* AgCuNiIn [P4/mmm], 1 + 1 superlattice: MACE-MPA-0 (machine-learned potential) elastic constant C44 69.83 GPa, Poisson's ratio (Hill average) 0.376, longitudinal speed of sound in a polycrystal 3.927 km/s, transverse speed of sound in a polycrystal 1.748 km/s, elastic Debye temperature 236.5 K
* PtClBr, two-dimensional structure, two layers, turned 180°, Br over Pt: PBE+D3(BJ) (remark: doubtful) work function 5.2 eV
* NiAuZn2 [P4/mmm, No. 123]: MACE-MPA-0 (machine-learned potential) bulk modulus 128 GPa
* PbCl2 (lead dichloride), two-dimensional structure: r2SCAN theoretical band gap 3.6 eV
* HfMoCN [P-3m1, No. 164], 4 + 4 superlattice: LDA density of states within about 0.4 eV of the Fermi level 0.553 states/eV per atom
* HfS2 (hafnium(IV) sulfide), two-dimensional structure: LDA ionization energy 6.4 eV
* WN (tungsten mononitride) [P63/mmc, No. 194]: PBE energy of formation -0.2 eV/atom; vs experiment: WN (phase not stated): formation enthalpy -24 kJ/mol
* C, sheet, two layers, parallel, C over a hollow: LDA (remark: doubtful) work function 4.5 eV
* SnSb (tin antimonide) [P6/mmm, No. 191], 3 + 3 superlattice: r2SCAN density 7.104 g/cm³, mean distance to the nearest neighbour 3.066 Å, lattice constant a 3.248 Å, lattice constant c 18.45 Å, mean distance from Sn to its 8 nearest neighbours 3.202 Å, mean distance from Sb to its 8 nearest neighbours 3.208 Å; vs experiment: SnSb (B1, Fm-3m): density 6.94 g/cm³
* LaGdGe2Sn2 [I-4m2, No. 119], 1 + 1 superlattice: LDA+U (remark: doubtful) density of states within about 0.4 eV of the Fermi level 0.463 states/eV per atom, spin polarisation near the Fermi level -1.43 %
* Zr2NiPtGe2 [P-4m2], 2 + 2 superlattice: PBE (remark: doubtful: it includes the strain energy of another functional's geometry) energy of formation -0.8 eV/atom
* HfSe2 (hafnium(IV) selenide), two-dimensional structure, two layers, turned 180°, Se over Se: HSE06+D3(BJ)-ATM theoretical smallest direct gap 2.221 eV
* AgCu2Sn [Pmm2, No. 25]: r2SCAN (remark: doubtful: it includes the strain energy of another functional's geometry) energy of formation 0.1 eV/atom
* ZrHfTiPdSi4 [Pm], 2 + 2 superlattice: PBEsol volume 16 Å³/atom
* TaVC [P3m1, No. 156]: PBEsol (remark: doubtful: it includes the strain energy of another functional's geometry) energy of formation -0.5 eV/atom
* PtS2, sheet, two layers, turned 180°, S over a deeper S: rev-vdW-DF2 (remark: doubtful) electron affinity 4.8 eV
* rock salt barium monotelluride [Fm-3m, No. 225]: LDA theoretical band gap 1.4 eV
* GeBi2SeTe3, two-dimensional structure: rVV10 (remark: doubtful) electron affinity 4.3 eV
* Cd2Zn2TeSe2S [R3m], 1 + 1 superlattice: Stillinger-Weber (force field) bulk modulus 67 GPa
* ordered Hg0.5Zn0.5Se0.5S0.5 [R3m, No. 160], 1 + 1 superlattice: MS2 (remark: doubtful: it includes the strain energy of another functional's geometry) energy of formation -0.4 eV/atom
* WS2 (tungsten(IV) sulfide), two-dimensional structure, two layers, parallel, S over W: GLLB-SC theoretical smallest direct gap 2.354 eV
* CdCl2 (cadmium dichloride), two-dimensional structure, two layers, turned 180°, Cl over Cl: PBE+D3(BJ) binding energy of the two layers 0.120 J/m²
* NiB (nickel monoboride) [Pnma, No. 62]: PBEsol density of states within about 0.4 eV of the Fermi level 0.407 states/eV per atom
* Pt2BiSn [P-6m2, No. 187]: PBEsol density of states within about 0.4 eV of the Fermi level 0.401 states/eV per atom
* In6As4SbP [P3m1, No. 156], 1 + 1 superlattice: PBEsol theoretical band gap 0.0 eV
* ordered ZnSe0.5S0.5 [Cm, No. 8]: r2SCAN volume 21 Å³/atom
* NbS2 (niobium(IV) sulfide), two-dimensional structure: LDA density of states within about 0.2 eV of the Fermi level 0.855 states/eV per atom
* Cr2Se2Te, sheet: LDA+U net moment 1.2 μB/atom
* FeCoSb2PS [Pm, No. 6], 1 + 1 superlattice: LDA net moment 0.1 μB/atom
* AgInTe2 [I-42d]: MACE-MPA-0 (machine-learned potential) energy of formation -0.3 eV/atom; vs experiment: formation enthalpy -115.1 kJ/mol (powder, 298 K, solid-state EMF at 420-489 K)
* BiSbSeTe2, two-dimensional structure, two layers, parallel, Te over Se: r2SCAN+rVV10 (remark: doubtful) electron affinity 4.4 eV
* WAs [P63mc, No. 186]: r2SCAN (remark: doubtful: it includes the strain energy of another functional's geometry) energy of formation 0.5 eV/atom